First-principles data

## MgPd2As in Fm-3m, on the lattice of MgPd2Sb
HSE06 hybrid DFT results
density of states within about 0.2 eV of the Fermi energy: 0.301 states/eV per atom
mean Fermi speed: 7.928 10⁵ m/s

## V-Pd compound V₃Pd₂ in I4/mmm
DFT (PBEsol) results
B0: 200 GPa

## VBiO₅ (vanadium bismuth oxide) in C2/c, (001)-plane biaxial strain: +1.5%
DFT-LDA results
cell volume per atom: 15.6 Å³/atom

## A15 V3Sn in Pm-3n, -1% uniaxial strain along [110]
PBEsol+SOC results
density of states within about 0.2 eV of the Fermi energy: 1.619 states/eV per atom

## Sc₆GaN₇ (scandium gallium nitride) in Immm
r2SCAN meta-GGA results
theoretical lowest direct band-gap energy E_dir: 0.886 eV

## trigonal silver fulminate (AgNCO)
r²SCAN+D3(BJ)-ATM results
remark: without LO-TO splitting
maximum zone-center phonon frequency (no LO-TO splitting): 2181 1/cm

## B2PAs in P-4m2, +0.75% biaxial strain in the (100) plane
optB86b-vdW results
strain-induced change in total energy: 1.664 meV per atom
half-trace of the in-plane stress tensor (compression negative): 2.816 GPa

## chalcopyrite magnesium silicon nitride, at 5 GPa
WC results
theoretical lowest direct band-gap energy E_dir: 3.564 eV
lab value: MgSiN2 (Pna21): smallest direct gap 6.35 eV (film, optical transmittance)

## Ta-Ru-Ir-Rh compound TaRuIrRh in Pmmm, cell parameters taken from TaRuIrCo
HSE06 hybrid DFT results
theoretical band gap: 0.00 eV

## Y-Hf-Ir-Al compound YHfIr₂Al in I-4m2
DFT-LDA results
density of states within about 0.2 eV of the Fermi energy: 0.695 states/eV per atom

## ZrSi₃Ge₄ in R3m
HSE06 hybrid DFT results
remark: doubtful
electron effective mass: 0.41 m_0

## MgLaZn₂Ge₂ (magnesium lanthanum zinc germanide) in P-3m1
BLYP results
E_f: -0.39 eV/atom

## rock-salt tantalum(IV) carbide, (110)-plane biaxial strain: -1.5%
MS-PBEl results
theoretical band gap: 0.00 eV

## barium trisulfide in Aea2, ε_[010] = +1.2%, uniaxial
DFT (PBEsol) results
remark: doubtful
low-frequency dielectric constant: 9.7

## CaOsO4 in I41/a
r2SCAN meta-GGA results
lowest q = 0 optical phonon frequency ν_opt (minus sign if imaginary): -61.23 1/cm

## FrCsPb2F6 in Fm-3m, -1.6% biaxial strain in the (111) plane
r2SCAN meta-GGA results
theoretical band gap: 3.09 eV

## PdS₂Cl₆ in P-1, at 4 GPa
rVV10 results
lowest q = 0 optical phonon frequency ν_opt (minus sign if imaginary): 67.70 1/cm

## germanium disulphide in I-42d
DFT (PBEsol) results
theoretical lowest direct band-gap energy E_dir: 2.577 eV

## Tl₃TaS₄ (thallium tantalum sulfide) in I-43m
r2SCAN meta-GGA results
lowest q = 0 optical phonon frequency ν_opt (minus sign if imaginary): 25.51 1/cm

## Ga4Se3S in P63mc
HSE06+D3(BJ) results
electron effective mass: 0.38 m_0

## In₂GaBSb₄ in Pmm2
DFT (PBEsol) results
lowest q = 0 optical phonon frequency ν_opt (minus sign if imaginary): 39.84 1/cm

## Co-Mn-In compound Co₂MnIn in Fm-3m
HSE06 hybrid DFT results
magnetic moment: 1.94 μ_B/atom

## La-Pt-Au-In compound LaPtAuIn in R3m
r2SCAN meta-GGA results
E_f: -0.87 eV/atom

## Zn-Pt-In compound ZnPt₂In in Pmm2, (010)-plane biaxial strain: +1%, cell clamped out of plane
HSE06 hybrid DFT results
lowest q = 0 optical phonon frequency ν_opt (minus sign if imaginary): 39.16 1/cm

## Li₅CuO₄ (lithium copper oxide) in C2/m, (100)-plane biaxial strain: -1.5%, cell clamped out of plane
HSE06 hybrid DFT results
lowest q = 0 optical phonon frequency ν_opt (minus sign if imaginary): 263.1 1/cm

## LaPtGe₂As in I4mm
DFT (PBEsol) results
theoretical band gap: 0.00 eV

## Ba₂SrNiO₄ (barium strontium nickel oxide) in C2/c
r²SCAN+rVV10 results
largest on-site spin moment: 1.368 μ_B
enthalpy of mixing ΔH_mix from the R-3c end members Ba₃NiO₄ and Sr₃NiO₄: 18.17 meV per atom

## Ti₂MoSi₆ (titanium molybdenum silicide) in C222
r2SCAN meta-GGA results
mass density: 4.842 g cm⁻³
avg. NN distance rNN: 2.536 Å
cell length a: 4.683 Å
b lattice parameter: 8.133 Å
cell length c: 6.487 Å
mean distance between the titanium site and the 10 closest atoms: 2.650 Å

## YInS2 in R3m
r2SCAN meta-GGA results
E_f: -1.62 eV/atom

## Sr2Au in I4/mcm
DFT (PBEsol) results
lowest q = 0 optical phonon frequency ν_opt (minus sign if imaginary): 20.49 1/cm
basal-plane ρe-ph at 300 K: 37.30 uOhm cm
phonon-limited electrical resistivity ρc at 300 K: 33.94 uOhm cm
e-ph coupling constant: 0.342
electron mean free path λ (300 K): 6.025 nm

## NaBaHgAs in F-43m
PBEsol+D3(BJ) results
cell volume per atom: 26.5 Å³/atom

## Sr₂SnO₃Se in Ama2
HSE06 hybrid DFT results
mass density: 4.823 g cm⁻³
avg. NN distance rNN: 2.185 Å
cell length a: 8.273 Å
b lattice parameter: 10.82 Å
cell length c: 6.475 Å
average first-shell bond length around the O site: 1.962 Å